| Formula | Symmetry | System | Method | Remark | Result | observed |
|---|---|---|---|---|---|---|
| Nb2Ti3C4 | C2/m | (3 1 -2) face | r²SCAN | - | γ_surf 2.0 J/m^2 | - |
| Mo2Hg2O7 | P-1 | temperature: 300, mass of: Hg, mass: 107.9 | Boltzmann equation in r2SCAN, with Hg's mass set to 107.9 | - | average lattice thermal conductivity at 300 K (BTE, r2SCAN) with the atomic mass of one element changed 2.20 W/(m K); lattice thermal conductivity along the most conductive direction at 300 K (BTE, r2SCAN, atomic mass of one element changed) 3.56 W/(m K); r2SCAN BTE phonon thermal conductivity κ_ph in the direction of poorest heat conduction at 300 K, with one element assigned a different mass 1.13 W/(m K); r2SCAN-BTE phonon thermal conductivity anisotropy factor (highest/lowest direction) at 300 K after changing the atomic mass of one element 3.14; κ_lat (avg., isotopically pure, 300 K, r2SCAN-BTE, mass of one element modified) 2.21 W/(m K); average phonon linewidth-to-frequency ratio at 300 K from the r2SCAN Boltzmann transport equation with the mass of one element modified 3.05 % | - |
| CdTe | - | - | r²SCAN | - | κ_lat along the a axis at 300 K from the phonon Boltzmann equation in r2SCAN 6.04 W/(m K); lattice contribution to the thermal conductivity along b at 300 K (Boltzmann transport, r2SCAN meta-GGA) 6.04 W/(m K); κ_L,c(300 K) from DFT (r2SCAN) + phonon BTE 6.04 W/(m K); thermal-conductivity-weighted median phonon mean free path at 300 K from r2SCAN BTE calculations 185.0 nm; κ_L (avg., isotopically pure, 300 K, r2SCAN-BTE) 6.16 W/(m K); r2SCAN BTE 4ph share of heat-carrying phonon scattering at T = 300 K 30.6 % | thermal conductivity 7.5 W/(m K) (300 K), thermal conductivity 0.06 W/(cm K), or 6 W/(m K) (300 K) |
| InSbTe3 | R3m | - | G₀W₀@r2SCAN (with r2SCAN's spin-orbit coupling added) | - | calculated min. direct gap (G0W0, incl. SOC) 1.02 eV; lowest direct bandgap relative to the fundamental bandgap (one-shot GW with spin-orbit interaction) 0.42 eV | - |
| RhSbSe | P213 | - | r2SCAN's bands fitted to HSE06's (with spin-orbit coupling) | - | HSE06+SOC band gap of the bands used 1.13 eV | - |
| Bi6NpO12 | R-3 | temperature: 300 | Boltzmann equation in PET-OMat, on a structure that the potential relaxed and DFT didn't | without scattering by spins | isotropic average of the lattice thermal conductivity κ_l at 300 K from MLP-based BTE calculations 1.36 W/(m K); BTE-calculated κ_latt in the direction of easiest heat flow at 300 K (ML interatomic potential) 1.65 W/(m K); phonon thermal conductivity κ_ph in the direction where it is lowest, from the Boltzmann equation with an ML potential at 300 K 1.22 W/(m K); lattice thermal conductivity anisotropy ratio κ_max/κ_min at 300 K (BTE, machine-learned potential) 1.35; isotopically pure mean κ_L at 300 K (MLIP, BTE) 1.37 W/(m K); aa component of the lattice thermal conductivity tensor at 300 K (phonon Boltzmann equation, ML interatomic potential) 1.22 W/(m K) | - |
| Hf4Ca3SrO12 | Pm | - | r2SCAN with the gap of HSE06, with independent particles | - | maximum principal long-wavelength index of refraction 1.96; Wemple–DiDomenico oscillator energy 10.4 eV | - |
| CuAl2-type Sn2Fe | - | - | r²SCAN | - | mean imaginary relative permittivity ε″ due to interband transitions in the 800–2500 nm range 44.8; mean absorption cross section per unit volume of a small sphere in water at wavelengths from 700 to 1350 nm 2.7 μm² per μm³; mean absorption cross section per unit volume of a small sphere in water at wavelengths from 400 to 700 nm 7.3 μm² per μm³ | - |